indium (space group R$\bar{3}$m) was studied in LDA, where its DOS within ~0.4 eV of E$_F$ equals 0.460 states/eV per atom.
AlRuTi$_2$ (space group P4/mmm) (on the lattice of Ti2RuCu) was studied in PBEsol, where its bulk modulus K equals 206 GPa.
Within PBEsol, GeSi$_3$ (space group P$\bar{4}$m2) (-1.6% biaxial strain in the (001) plane) is found to have a Debye temperature Θ$_D$ from the average sound velocity of 523.0 K.
When BaMg2Sb2 (P-3m1) is measured, the volume is 31.92 Å³/atom (diffraction). Within PET-OMat-S (machine-learned potential), BaMg$_2$Sb$_2$ (space group P$\bar{3}$m1) is found to have a cell volume per atom of 33.1 Å³/atom.
Within r2SCAN, Si$_2$TaTi (space group P4/mmm) (on the lattice of TiTaAl2) is found to have a calculated band gap of 0.00 eV.
Within MEAM (force field), rock-salt niobium(IV) carbide (space group Fm$\bar{3}$m) (+1.6% biaxial strain in the (111) plane, other dimensions held) is found to have a strain energy of 14.50 meV per atom and an average in-plane stress (tensile positive) of 11.83 GPa.
As measured, unstrained CaClF (P4/nmm) has a volume of 17.23 Å³/atom (diffraction). rorisite (CaClF) (+1.5% biaxial strain in the (001) plane) was studied in PBEsol, where its cell volume per atom equals 16.9 Å³/atom.
Within PET-OMAD-S (machine-learned potential), Cu$_2$ScSi$_2$ (space group I4/mmm) is found to have an elastic stiffness coefficient c$_{44}$ of 66.38 GPa, a Poisson's ratio (Voigt–Reuss–Hill average) of 0.288, a polycrystalline longitudinal sound velocity of 6.190 km s⁻¹, a v$_t$ (polycrystal) of 3.378 km s⁻¹ and a Debye temperature Θ$_D$ from the average sound velocity of 462.5 K.
Within PBEsol, CaZn$_5$ (space group P6/mmm) (on the lattice of CaPd5) is found to have a DOS within ~0.2 eV of E$_F$ of 0.371 states/eV per atom.
cubic barium fluoride (space group Fm$\bar{3}$m) was studied in PBE (remark: doubtful), where its m$_h$* (harmonic average over directions) equals 3.965 m₀.
Within HSE06@PBE, Ca2Ge (space group Fm-3m) is found to have a calculated minimum direct band gap of 1.141 eV.
CdMgS$_2$ (space group P$\bar{4}$m2) (+2% biaxial strain in the (001) plane) was studied in PBEsol, where its cell volume per atom equals 23.8 Å³/atom.
Experiment gives CsCl (Pm-3m) a shear modulus of 10.1 GPa, a Young's modulus of 25.17 GPa (CsCl structure, polycrystal, 298 K, Voigt-Reuss-Hill average of single-crystal constants, from single-crystal elastic constants), a C11 of 36.4 GPa (cubic, 298 K), a C12 of 8.82 GPa (CsCl type, single crystal, 298 K), a C44 of 8.07 GPa and a Poisson's ratio of 0.266 (298 K, adiabatic, Hill average of single-crystal elastic constants, ultrasonic). Within PBE, B2 cesium chloride is found to have an isotropic shear modulus μ (Hill approximation) of 10.41 GPa, a VRH Young's modulus of 26.99 GPa, an elastic stiffness coefficient c$_{11}$ of 41.32 GPa, an elastic stiffness coefficient c$_{12}$ of 12.45 GPa, an elastic stiffness coefficient c$_{44}$ of 8.34 GPa and a Poisson's ratio (Voigt–Reuss–Hill average) of 0.296.
Within PET-OMAD-S (machine-learned potential), B2 LuZn (space group Pm$\bar{3}$m) (remark: without LO-TO splitting) is found to have a highest optical phonon frequency at Γ of 144 cm⁻¹.
In the lab, GaAs (F-43m) at ambient pressure shows a band gap of 1.42 eV (300 K, bulk). Within r2SCAN, ZB gallium(III) arsenide (at 1 GPa) is found to have a calculated minimum direct band gap of 1.069 eV.
L10 AuCu (space group P4/mmm) was studied in r2SCAN, where its ρλ perpendicular to the c-axis equals 7.526 10⁻¹⁶ Ω m² and its ρλ along the c-axis equals 8.778 10⁻¹⁶ Ω m².